{"compound": "double perovskite Ba2YTaO6", "space_group": "#225", "method": "RPBE", "lattice parameter a [Å]": 8.584, "experiment": "a = 8.423 Å (powder, X-ray diffraction)"}
{"compound": "IrS2", "space_group": "Pnma", "method": "PBE", "lattice parameter a [Å]": 20.029, "c [Å]": 5.680, "experiment": "a = 19.791, b = 3.567, c = 5.624 Å (diffraction, on the paper's own axes)"}